DFT results

Within DFT (r2SCAN), WMoP2SbAs in Cm (1 + 1 superlattice) is found to have an As–neighbour distance averaged over the 4 closest atoms of 2.586 Å and a Sb–neighbour distance averaged over the 4 closest atoms of 2.702 Å. ZnHgSiSe₂S₂ in C2, monoclinic ((1+1) SL) was studied in DFT (PBEsol), where its density ρ equals 5.370 g/cm3, its average nearest-neighbor distance equals 2.287 Å, its cell length a equals 7.447 Å, its b lattice parameter equals 11.34 Å, its length of lattice vector c equals 5.296 Å and its β angle of the conventional unit cell equals 134.4 deg. Within hybrid DFT (HSE06), a two-dimensional crystal of cadmium(II) bromide (bilayer, parallel stacking, Br above subsurface Br) is found to have a theoretical smallest direct gap of 4.263 eV. Within GW (G0W0 from PBE), ideal β-cristobalite silicon dioxide is found to have a theoretical energy gap of 8.51 eV. As measured, SiO2 (α-quartz, P3121) has a band gap of 8.9 eV. Al₃SbAs₂ in P3m1, trigonal was studied in DFT (PBE), where its mh* (harmonic average over directions) equals 0.217 m₀. Within MS2, PtPdGe₂ in Pmc2₁, orthorhombic ((1+1) SL) is found to have a mean density of states in a window of roughly ±0.4 eV centred on EF of 0.289 states/eV per atom. Within rev-vdW-DF2, a two-dimensional crystal of Ge₂Sb₂S₅ (two monolayers stacked with a 180° twist, sulfur above sulfur) is found to have a binding energy per unit area between the two layers of 0.182 J/m2. Within DFT (PBE), SnZrSr₂O₆ in P4/mmm, tetragonal is found to have a volume per atom of 14.2 Å3/atom. Within DFT (LDA), ordered Hf₀.₅Zr₀.₅Cl₄ in P2, monoclinic ((1+1) SL) (remark: doubtful: it includes the strain energy of another functional's geometry) is found to have a formation enthalpy of -2.03 eV/atom. Within DFT (PBEsol), SnHfGeSiO₈ in P2, monoclinic ((2+2) SL) is found to have a formation enthalpy of -2.46 eV/atom. Within MACE-MPA-0 (machine-learned potential), InAlPBi in P3m1 is found to have a volume per atom of 28.3 Å3/atom. A sheet of TiSe2 was studied in DFT (PBE), where its electron affinity (EA) equals 5.56 eV. Within MACE-MPA-0 (machine-learned potential), HfTiH4 in P4/mmm (1 + 1 superlattice) (remark: doubtful: it relaxed to a cell whose proportions differ from the given one's by over 8%) is found to have a formation enthalpy of -0.56 eV/atom. Sn2Ge2SSeTe2 in Pm (4 + 4 superlattice) was studied in r²SCAN+rVV10, where its mh* (harmonic average over directions) equals 0.183 m₀. YNi2 in Fd-3m was studied in DFT (PBEsol), where its density ρ equals 7.763 g/cm3, its average nearest-neighbor distance equals 2.643 Å, its cell length a equals 7.068 Å and its Ni–neighbour distance averaged over the 6 closest atoms equals 2.499 Å. In the lab, it shows a = 7.17 Å (diffraction). Within DFT (PBE), Ni2Pt2GeSi3 in Pm (2 + 2 superlattice) is found to have a mean density of states in a window of roughly ±0.4 eV centred on EF of 0.297 states/eV per atom. Within DFT (LDA), ordered CoNiSi₀.₅Ge₁.₅ in Pm, monoclinic ((1+1) SL) (remark: doubtful: it includes the strain energy of another functional's geometry) is found to have a formation enthalpy of -0.42 eV/atom. Within HSE03, a two-dimensional crystal of ZnSnSe₂ (untwisted bilayer, Se facing a hollow of the other layer) is found to have a theoretical smallest direct gap of 1.213 eV. Within DFT (PBE), ordered TiNiSi₀.₅Ge₀.₅ in R3m, rhombohedral ((1+1) SL) is found to have a formation enthalpy of -0.70 eV/atom. HfSTe in P3m1 was studied in PBE+D3(BJ), where its volume per atom equals 25.1 Å3/atom. Within DFT (PBEsol), PdHf₂ZrSi₄ in Pm, monoclinic is found to have a theoretical energy gap of 0.00 eV. VTa₂TiC₂ in Pm, monoclinic was studied in PET-MAD-S 1.6 (machine-learned potential), where its incompressibility equals 210 GPa. WVSi₂C₄ in P3m1, trigonal ((1+1) SL) was studied in PET-MAD-S 1.6 (machine-learned potential), where its incompressibility equals 228 GPa. SnZrSSe₃ in P3m1, trigonal ((1+1) SL) was studied in DFT (LDA), where its volume per atom equals 23.7 Å3/atom. 2H-gallium(III) phosphide was studied in HSE06@PBE, where its theoretical energy gap equals 2.03 eV. Experiment gives GaP (P63mc) a band gap of 2.19 eV (nanostructure, film, 10 K, photoluminescence excitation). InGaScN₃ in Pm, monoclinic ((1+1) SL) was studied in AM05, where its me* equals 0.21 m₀. A two-dimensional crystal of ordered InTe₀.₅Se₀.₅ (parallel bilayer, Se-on-Te stacking) was studied in DFT (r2SCAN) (remark: doubtful), where its ionization energy equals 5.25 eV. Si₆GeCSn₄ in Pm, monoclinic ((1+1) SL) was studied in revPBE, where its volume per atom equals 23.5 Å3/atom. SnPtS2SeTe in Pm (2 + 2 superlattice) was studied in DFT (PBEsol), where its volume per atom equals 23.2 Å3/atom. PtPdGeSi in Pm, monoclinic ((1+1) SL) was studied in WC (remark: doubtful: it includes the strain energy of another functional's geometry), where its formation enthalpy equals -0.54 eV/atom. lithium monoboride in P6₃/mmc, hexagonal was studied in DFT (PBE), where its mean density of states in a window of roughly ±0.4 eV centred on EF equals 0.131 states/eV per atom. Within r²SCAN+rVV10, a two-dimensional crystal of AlInCdS₄ (remark: doubtful) is found to have an ionization energy of 5.44 eV.